First-principles data

* orthorhombic ZrMo₃N₂ (Amm2): r2SCAN+D3(BJ) energy of formation -0.59 eV per atom
* tetragonal HfRuCuSi₂ (I4̄m2), +2.25% biaxial strain in the (001) plane, other dimensions held: MACE-MPA-0 (machine-learned potential) (remark: without LO-TO splitting) top optical phonon 428 cm⁻¹
* monoclinic MgOBr (C2/m): rSCAN (remark: doubtful: it includes the strain energy of another functional's geometry) energy of formation -1.72 eV per atom
* tetragonal BaTa₂P₂ (I4/mmm), on the lattice of BaV2P2: r²SCAN mean distance to the nearest neighbour 2.661 Å, mean distance from the Ta site to its 8 nearest neighbours 2.609 Å
* MgGeS2 (R-3m): GGA-PBEsol elastic constant C13 50.83 GPa, elastic constant C33 120.2 GPa, elastic constant C44 54.02 GPa, Poisson's ratio (Hill average) 0.249, longitudinal speed of sound in a polycrystal 6.157 km/s, transverse speed of sound in a polycrystal 3.558 km/s
* tetragonal FePdPt₂ (P4/mmm), +1.5% uniaxial strain along [110], other dimensions held: LDA+SOC density of states within about 0.2 eV of the Fermi level 1.216 states/eV per atom, largest spin moment on one atom 3.089 μB, largest orbital moment on one atom, in size 0.089 μB
* orthorhombic Al (aluminium) (Cmcm): r²SCAN volume 17.2 Å³ per atom [experiment: Al (Fm-3m): volume 16.60 Å³/atom (diffraction)]
* monoclinic Rb₄H₂ClBr (P2/m), at 6 GPa: HSE06+BSE binding energy of the lowest direct exciton 0.733 eV, energy of the lowest bright exciton 4.200 eV, refractive index at 589 nm with excitons 1.864
* orthorhombic Ta₂PtPd (Cmmm), +0.5% biaxial strain in the (001) plane: HSEsol lowest optical phonon at the zone centre (negative if imaginary) 58.53 cm⁻¹
* orthorhombic CsPbBr3 (Pnma): LDA computed band gap 2.66 eV
* monoclinic Ag₂In₄Ni₂BiSb₃ (C2): BEEF-vdW density of states within about 0.4 eV of the Fermi level 0.500 states/eV per atom
* hexagonal FeCo₅ (P6̄2m): PET-OMat-S (machine-learned potential) volume 10.9 Å³ per atom
* Cd4SnS5 (I4/mmm): r²SCAN (remark: without LO-TO splitting) top optical phonon 268 cm⁻¹
* rhombohedral lanthanum aluminium oxide (R3̄c), +0.75% shear strain between [1-100] and [11-20]: GGA-PBEsol (remark: doubtful: the cell may not be fully relaxed) energy relative to the unstrained cell 0.172 meV/atom, shear stress 0.807 GPa
* Ba2AuTlO4 (P4/mmm): r²SCAN density 7.792 g/cm³, mean distance to the nearest neighbour 2.269 Å, lattice constant a 4.242 Å, lattice constant c 8.765 Å, mean distance from the Tl site to its 6 nearest neighbours 2.207 Å
* NaBaSeF (P4/nmm): optB88-vdW volume 24.4 Å³ per atom
* rhombohedral KNbO3 (R3m), +0.5% biaxial strain in the (10-10) plane: r²SCAN computed band gap 2.63 eV
* PtMoTe4 (P-6m2): rVV10 volume 27.0 Å³ per atom
* Rh2AgIn3 (P4/mmm): SevenNet-l3i5 (machine-learned potential) bulk modulus 104 GPa
* SrCuBiF (P4/nmm): HSEsol lowest optical phonon at the zone centre (negative if imaginary) 49.99 cm⁻¹
* orthorhombic HfZr₂TiN₄ (Cmmm): MACE-MPA-0 (machine-learned potential) (remark: without LO-TO splitting) top optical phonon 531 cm⁻¹
* rhombohedral MgZnSc₄O₈ (R3m): r2SCAN+D3(BJ)-ATM energy of formation -3.40 eV per atom
* tetragonal Sn₇Sb (I4̄2m): PET-OMAD-S (machine-learned potential) (remark: without LO-TO splitting) top optical phonon 139 cm⁻¹
* hexagonal Mg₃BN₃ (magnesium boronitride) (P6₃/mmc), +3% uniaxial strain along [1-100], other dimensions held: GGA-PBEsol lowest optical phonon at the zone centre (negative if imaginary) 49.94 cm⁻¹
* tetragonal YLi₅F₈ (I4̄m2), on the lattice of LaLi5F8: GGA-PBEsol lowest optical phonon at the zone centre (negative if imaginary) -74.86 cm⁻¹
* trigonal ScNaTe₂ (P3̄m1): PET-OMat-S (machine-learned potential) lowest optical phonon at the zone centre (negative if imaginary) 87.96 cm⁻¹, mean lattice thermal conductivity at 300 K 2.216 W/(m K), lattice thermal conductivity across the c axis at 300 K 2.752 W/(m K), lattice thermal conductivity along the c axis at 300 K 1.144 W/(m K), mean lattice thermal conductivity at 300 K with a single isotope of each element 2.244 W/(m K)
* antifluorite dilithium telluride (Fm3̄m): GGA-PBEsol (remark: without LO-TO splitting) top optical phonon 305 cm⁻¹
* cubic HfNbCr₄ (F4̄3m), -1.5% biaxial strain in the (110) plane: HSE density of states within about 0.2 eV of the Fermi level 0.394 states/eV per atom, energy relative to the unstrained cell 6.763 meV/atom, mean in-plane stress, positive in tension -5.326 GPa
* orthorhombic Zr₄RhCu (Cmmm): OFR2 density of states within about 0.2 eV of the Fermi level 0.578 states/eV per atom
* Ca2Pt2Cd (Immm): GGA-PBEsol lowest optical phonon at the zone centre (negative if imaginary) 72.18 cm⁻¹, electron-phonon coupling constant λ 0.237, electrons' mean free path at 300 K 14.60 nm
* rhombohedral CuTaO₃ (R3̄): HSE density 8.060 g/cm³, mean distance to the nearest neighbour 1.963 Å, lattice constant a 5.299 Å, lattice constant c 14.87 Å, mean distance from the Ta site to its 3 nearest neighbours 1.932 Å
* hexagonal Ni₆InSb (P6̄m2): GGA-PBEsol (remark: without LO-TO splitting) top optical phonon 272 cm⁻¹